When ZnHfO3 in No. 161 is calculated with SevenNet-l3i5 (machine-learned potential), the bulk modulus B is 147 GPa.

We ran DFT-PBE on IrAl7 in No. 12 (under 3 GPa) and found that its near-Fermi-level density of states (DOS, window half-width ≈ 0.2 eV) is 0.415 states/eV per atom.

We ran DFT-HSE06 on perovskite-type rubidium tantalate and found that its calculated lowest direct bandgap is 3.791 eV.

When AsI3 (arsenic triiodide) in No. 148 (under 4 GPa) is calculated with rev-vdW-DF2, the hole effective mass (harmonic mean over directions) is 0.586 m0.

We ran DFT-PBEsol on SnSi6C7 in No. 160 (-1.2% [0001] uniaxial strain) and found that its a is 3.153 Å, its unit-cell parameter c is 53.64 Å, its density ρ is 4.005 g/cm^3, its mean nearest-neighbour (NN) spacing is 1.882 Å, its shortest center-to-vertex distance in the Si coordination polyhedron is 1.829 Å and its distance from silicon to the furthest atom in its first coordination sphere is 1.919 Å.

We ran DFT-PBEsol on LaEuO3 in No. 156 and found that its heat of formation is -3.25 eV per atom.

When Bi3Sb in No. 160 is calculated with PET-OMAD-S (machine-learned potential), the cell volume per atom is 33.3 Å3/atom.

We ran optB88-vdW on purple plague (AuAl2) (+0.5% [111] uniaxial strain) and found that its near-Fermi-level density of states (DOS, window half-width ≈ 0.2 eV) is 0.311 states/eV per atom, its ⟨v_F⟩ is 11.01 10⁵ m/s, its ΔE vs. the undeformed cell is 0.211 meV per atom and its uniaxial normal stress (compression negative) is 0.674 GPa.

Measurements on Si2O3H2 (R-3) find a = 9.047, c = 15.162 Å (single crystal, 100 K, single-crystal X-ray diffraction) and a density of 1.88 g/cm³ (293 K). We ran r2SCAN+D3(BJ) on Si2O3H2 in No. 148 and found that its a is 8.863 Å, its unit-cell parameter c is 14.76 Å, its density ρ is 2.108 g/cm^3 and its mean nearest-neighbour (NN) spacing is 1.526 Å.

We ran PBE+D3(BJ) on W4S3Se5 in Cm (-1.5% uniaxial strain along [010]) and found that its a is 25.77 Å, its unit cell dimension b is 3.182 Å, its unit-cell parameter c is 5.604 Å, its density ρ is 9.067 g/cm^3, its mean nearest-neighbour (NN) spacing is 2.455 Å and its shortest center-to-vertex distance in the Se coordination polyhedron is 2.519 Å.

Measurements on unstrained PbS0.5Se0.5 (alloy, Fm-3m) find a band gap of 0.33 eV (300 K). We ran DFT-HSE06 on Pb2SSe in No. 129 (-1.5% equibiaxial strain in (001)) and found that its calculated lowest direct bandgap is 0.714 eV.

When Pb2HfTiO6 in No. 160 is calculated with MACE-MPA-0 (machine-learned potential) (remark: without LO-TO splitting), the highest phonon wavenumber at q = 0 (without LO–TO splitting) is 766 cm^-1.

When Mn3Co3Sn2 in No. 99 is calculated with DFT-PBEsol (remark: not the ground state), the near-Fermi-level density of states (DOS, window half-width ≈ 0.2 eV) is 1.151 states/eV per atom, the spin polarization near E_F is -29.81 % and the largest local magnetic moment (spin contribution) is 2.630 μ_B.

As measured, LiNbO3 (R3c) has a smallest direct gap of 3.9 eV (single crystal, 298 K, direct transition). When LiNbO3 (lithium niobate) in No. 63 is calculated with PBE0@PBE, the calculated lowest direct bandgap is 6.102 eV.

When Fe2Co2PdPtMnNi in No. 160 (under 12 GPa) is calculated with DFT-PBE, the net magnetic moment μ is 1.12 Bohr magnetons per atom.

We ran DFT-PBE on TaV2MoCN3 in No. 156 (-2.4% equibiaxial strain in (0001)) and found that its N(E_F) is 0.289 states/eV per atom, its ΔE vs. the undeformed cell is 24.77 meV per atom and its average in-plane stress (σ_xx + σ_yy)/2 (tensile > 0) is -17.74 GPa.